DFT results

Mo2AsN (space group #25) by MACE-MPA-0 (machine-learned potential) (remark: without LO-TO splitting) => highest optical phonon frequency at Γ 549 1/cm
C14H18Cu2Cl4N2 (space group #12) by SevenNet-l3i5+D3(BJ) (machine-learned potential) (remark: doubtful: it relaxed to a cell whose proportions differ from the given one's by over 8%; without LO-TO splitting) => highest optical phonon frequency at Γ 3156 1/cm
VW5N6 (space group #156) by MACE-MPA-0 (machine-learned potential) (remark: without LO-TO splitting) => highest optical phonon frequency at Γ 540 1/cm
AuCoBa2N (space group #123) by PET-OMat-S (machine-learned potential) (remark: without LO-TO splitting) => highest optical phonon frequency at Γ 719 1/cm
15R-ZnS by r2SCAN (remark: without LO-TO splitting) => highest optical phonon frequency at Γ 341 1/cm [measured: ZnS (F-43m): highest zone-centre phonon 277 cm⁻¹ (Raman scattering at room temperature)]
Au6Si (space group P4/mmm) by HSE06 (remark: without LO-TO splitting) => highest optical phonon frequency at Γ 266 1/cm
Al2NiIr2MnZr2 (space group #115) by PBEsol (remark: without LO-TO splitting) => highest optical phonon frequency at Γ 336 1/cm
Rh4Ga3Ge (space group R3) by MACE-MPA-0 (machine-learned potential) (remark: without LO-TO splitting) => highest optical phonon frequency at Γ 235 1/cm
Ag4Cu5 (space group #87) by EAM (force field) (remark: without LO-TO splitting) => highest optical phonon frequency at Γ 206 1/cm
Al5In2As6Sb (space group #160) by PET-MAD-S 1.6 (machine-learned potential) (remark: without LO-TO splitting) => highest optical phonon frequency at Γ 381 1/cm
CuY4SeS2 (space group #10) by MACE-MPA-0 (machine-learned potential) (remark: without LO-TO splitting) => highest optical phonon frequency at Γ 245 1/cm
Al2NiFe (space group #123) by optB86b-vdW (remark: without LO-TO splitting) => highest optical phonon frequency at Γ 388 1/cm